Calculated properties

## Mg4CdZn3O8 (P1)
HSE06 results
calculated largest gap near EF: 2.953 eV
calculated energy gap between occupied and unoccupied states: 2.953 eV

## KHSe3 (P-1)
HSE06 results
calculated largest gap near EF: 1.560 eV
calculated energy gap between occupied and unoccupied states: 1.560 eV

## Cu2CdSnS2Se2 (Fmm2), Pb substituting for Sn, 1 in 4
HISS results
remark: doubtful
calculated largest gap near EF: 1.129 eV

## open-framework silicon (Si24)
HSE06 results
calculated largest gap near EF: 1.027 eV
calculated energy gap between occupied and unoccupied states: 1.027 eV
experiment: band gap 1.3 eV (open-framework Si24, quasidirect)

## monoclinic InGaAlAs3 (C2)
HSE06 results
calculated largest gap near EF: 1.371 eV
calculated energy gap between occupied and unoccupied states: 1.371 eV

## monoclinic ScNiF5 (C2/c)
HSE06 results
remark: not the ground state
calculated largest gap near EF: 6.057 eV
calculated energy gap between occupied and unoccupied states: 6.057 eV
maximum atom-resolved spin moment: 1.801 μB

## monoclinic Mg2Zn4Se3Te3 (Cm)
PBEsol results
calculated largest gap near EF: 1.201 eV
calculated energy gap between occupied and unoccupied states: 1.201 eV

## monoclinic ordered Cd0.25Zn0.75S0.75Se0.25 (Cm), O_i×, 32-atom supercell
DD-RSH-CAM results
calculated largest gap near EF: 3.283 eV
calculated energy gap between occupied and unoccupied states: 3.283 eV

## orthorhombic tantalum pentoxide (Pmmn)
DD-r²SCANH results
calculated largest gap near EF: 4.546 eV
calculated energy gap between occupied and unoccupied states: 4.546 eV
experiment: Ta2O5 (phase not stated): band gap 3.9 eV

## tetragonal ordered KNaS0.5Se0.5 (P4mm)
DD-r²SCANH results
calculated largest gap near EF: 4.417 eV
calculated energy gap between occupied and unoccupied states: 4.417 eV

## tetragonal YGe2TaO8 (I-4m2)
LAK results
calculated largest gap near EF: 4.291 eV
calculated energy gap between occupied and unoccupied states: 4.291 eV

## beta-tellurium trioxide, P_O, on 1 of 24 sublattice sites
HSE06 results
calculated largest gap near EF: 0.645 eV
calculated energy gap between occupied and unoccupied states: 0.502 eV
total spin magnetic moment of the cell: 1 μB
maximum atom-resolved spin moment: 0.155 μB
experiment: undoped TeO3 (VF3-type rhombohedral (phase I, beta-TeO3), R-3c): band gap 3.25 eV (powder)

## orthorhombic ordered Ga0.5Al0.5P0.25As0.75 (Pmm2), H_i×, 32-atom supercell
LDA results
remark: doubtful: the moment doesn't fit the electron count, so bands are partly filled on this k-mesh
calculated largest gap near EF: 0.724 eV
calculated energy gap between occupied and unoccupied states: 0.000 eV

## orthorhombic HfSn2GeO8 (Immm), Ge_Sn×, 24-atom supercell
HSE06 results
calculated largest gap near EF: 3.023 eV
calculated energy gap between occupied and unoccupied states: 3.023 eV

## In5Ga2P2As5 (Cm)
HSE06 results
calculated largest gap near EF: 0.442 eV
calculated energy gap between occupied and unoccupied states: 0.442 eV

## orthorhombic Ag2BiAlS4 (Pmn2_1), Pt_Ag, on 1 of 8 sublattice sites
r²SCAN+SOC results
calculated largest gap near EF: 0.956 eV
calculated energy gap between occupied and unoccupied states: 0.000 eV

## Ag2BiO3 (Pnn2), Br substituting for O (site 1 of 3), 1 in 12
HSE06 results
calculated largest gap near EF: 0.962 eV
calculated energy gap between occupied and unoccupied states: 0.865 eV
total spin magnetic moment of the cell: 1 μB
maximum atom-resolved spin moment: 0.187 μB
experiment: undoped Ag2BiO3 (orthorhombic Pnn2): band gap 1.25 eV (ceramic, spectroscopic ellipsometry)

## triclinic ScBiO3 (P-1), Vac_O× (next to 1 Bi and 1 Sc), 30-atom supercell
TM results
calculated largest gap near EF: 1.157 eV
calculated energy gap between occupied and unoccupied states: 1.157 eV

## orthorhombic Ag3PSe4 (Pmn2_1), Pd_P, on 1 of 4 sublattice sites
r2SCAN results
calculated largest gap near EF: 0.316 eV
calculated energy gap between occupied and unoccupied states: 0.000 eV

## orthorhombic KB2TaO6 (Pmn2_1)
HSE06 results
calculated largest gap near EF: 5.272 eV
calculated energy gap between occupied and unoccupied states: 5.272 eV

## monoclinic CrSeI (P2_1/m), Sb_Se, on 1 of 8 sublattice sites
SCAN+rVV10 results
calculated largest gap near EF: 0.504 eV
calculated energy gap between occupied and unoccupied states: 0.248 eV

## MgSnN2 (I-42d), Nb substituting for Sn, 1 in 8
HSE06 results
calculated largest gap near EF: 2.229 eV
calculated energy gap between occupied and unoccupied states: 0.000 eV
experiment: undoped MgSnN2 (alloy, Fm-3m): band gap 2.3 eV

## Na4NiTeO6 (P-1), neutral Na vacancy (site 5 of 5), 48-atom cell
HSE06 results
calculated largest gap near EF: 2.205 eV
calculated energy gap between occupied and unoccupied states: 2.205 eV
total spin magnetic moment of the cell: 7 μB
maximum atom-resolved spin moment: 1.736 μB

## orthorhombic Sc2InN3 (Pmmm), Zn_In, on 1 of 4 sublattice sites
r2SCAN results
calculated largest gap near EF: 1.053 eV
calculated energy gap between occupied and unoccupied states: 0.000 eV